Computed values

compound; symmetry; measured; functional; remark; average volume per atom [Å3/atom]
aluminum triiodide; P21/c; volume = 41.17 Å³/atom (diffraction); BLYP; it relaxed far from the starting structure; 205
YNiSi3; Cmmm; YNiSi3 (Amm2): volume = 16.59 Å³/atom (diffraction); r²SCAN+rVV10; -; 16